DFT results

PBE run on BiSb3S6, 2D sheet (remark: doubtful: the cells may differ in a second way, such as a distortion that only some of them made, so their differences needn't come from the stated change) finished: height between the outermost atoms = 6.090 Å, lattice constant b = 20.27 Å
PBE+D3(BJ) run on SnZnO2 in P4mm, No. 99 (remark: doubtful) finished: mean electron effective mass = 0.32 m_e
r²SCAN run on hexagonal-diamond Ge, [11-20] axis strained uniaxially by +2.4% (remark: without LO-TO splitting) finished: highest zone-center phonon frequency = 297 cm-1; vs experiment: unstrained Ge (4-layer polytype, P63/mmc): highest zone-centre phonon = 299 cm⁻¹ (powder, Raman)
PBEsol run on Mo2ReS3Se3, 2D sheet, isotropic in-plane strain of -0.75% (remark: doubtful: the average over energy may be far from the value at the Fermi level itself, and can even change the other way) finished: density of states within about 0.2 eV of the Fermi level = 0.706 states/eV per atom
PBEsol run on K2SnCl6 in Fm-3m, No. 225, under 1 GPa finished: lattice constant a = 9.742 Å, density = 2.942 g/cm³, mean distance to the nearest neighbour = 2.654 Å, mean distance from the Sn site to its 6 nearest neighbours = 2.429 Å; vs experiment: K2SnCl6 (K2PtCl6 type, Fm-3m) at ambient pressure: a = 10.003 Å; K2SnCl6 (cubic, Fm-3m) at ambient pressure: density = 2.71 g/cm³
PBEsol run on CaZn2Sb2 in P-3m1 finished: volume = 25 Å³/atom; vs experiment: volume = 25.50 Å³/atom (diffraction)
PBE run on ScIn2AlO6 in R3, No. 146 finished: calculated band gap = 2.7 eV
MACE-MPA-0+D3(BJ) (machine-learned potential) run on WMoSe4 in Pmmn, No. 59 finished: volume = 21 Å³/atom
r²SCAN run on LiBiI4 in Imma, -0.5% biaxial strain in the (001) plane finished: volume = 39 Å³/atom
LDA run on Li2SiO3 in Cmc21, No. 36 finished: volume = 9 Å³/atom; vs experiment: volume = 9.83 Å³/atom (298 K, diffraction)
PBE run on YVB3C in Pbam, No. 55 finished: largest spin moment on one atom = 0.420 μB
PBE+U run on Sr4Ni9O17 in C2, No. 5 finished: volume = 13 Å³/atom
PW91 run on Li2SbNbO6 in R-3, No. 148 (remark: doubtful: it includes the strain energy of another functional's geometry) finished: formation energy = -2.1 eV/atom
SCAN run on K2ZrMoS6 in P4/mmm, No. 123, under 6 GPa finished: calculated band gap = 0.0 eV
PBEsol run on YNbO4 in P4/nbm, No. 125 (remark: doubtful) finished: hole mass (harmonic mean over directions) = 5.210 m_e
PBE run on BiSbSe2Te, sheet finished: ionization energy = 5.7 eV
PBEsol run on Sr2TiSnO6 in P4/mmm, No. 123 finished: volume = 13 Å³/atom
PBEsol run on cubic perovskite PbSnO3 finished: volume = 14 Å³/atom; vs experiment: PbSnO3 (Fd-3m): volume = 15.39 Å³/atom (diffraction)
r2SCAN+D3(BJ)-ATM run on Nb4CN3 in P3m1, P3m1 order with 12% unlike pairs finished: density of states within about 0.4 eV of the Fermi level = 0.394 states/eV per atom, energy relative to the P-6m2 order = -25.01 meV/atom
PET-OMat-S (machine-learned potential) run on MnCu7Sb4 in Amm2, -2% uniaxial strain along [001] finished: energy relative to the unstrained cell = 2.290 meV/atom, uniaxial stress, positive in tension = -2.170 GPa
PBEsol run on Al4PbSi in R3m, No. 160 finished: volume = 20 Å³/atom
r²SCAN run on ScPb2TaO6 in Amm2 finished: hole mass (harmonic mean over directions) = 0.619 m_e
Tersoff (force field) run on GeSi3 in Cm, No. 8, [100] axis strained by +1%, remaining dimensions unchanged finished: energy relative to the unstrained cell = 1.093 meV/atom, uniaxial stress, positive in tension = 1.697 GPa
PBEsol run on Ga3Al3N4P2 in Cm, No. 8 finished: formation energy = -0.7 eV/atom
PBEsol run on HgZnTe2 in P3m1, No. 156 finished: lowest optical phonon at the zone centre (negative if imaginary) = 23.54 cm⁻¹
PBE run on TiWO5 in I4mm, on the lattice of SnWO5 (remark: doubtful) finished: hole mass (harmonic mean over directions) = 1.552 m_e
SevenNet-0+D3(BJ) (machine-learned potential) run on MnHgSe2 in Cm, No. 8, [001] axis strained by +3%, remaining dimensions unchanged finished: energy relative to the unstrained cell = 5.181 meV/atom, uniaxial stress, positive in tension = 2.086 GPa
rev-vdW-DF2 run on Cd3SO6 in P21/m, No. 11 finished: calculated smallest direct gap = 0.211 eV
LDA run on SiGe in R-3m, No. 166 finished: volume = 21 Å³/atom
PBEsol run on K2PbF4 in I4/mmm finished: calculated smallest direct gap = 3.456 eV
r²SCAN run on TaWMo2 in P2/m, No. 10 finished: volume = 16 Å³/atom
r²SCAN run on Na4SnS4 in P-421c, -1% uniaxial strain along [110] finished: calculated smallest direct gap = 2.558 eV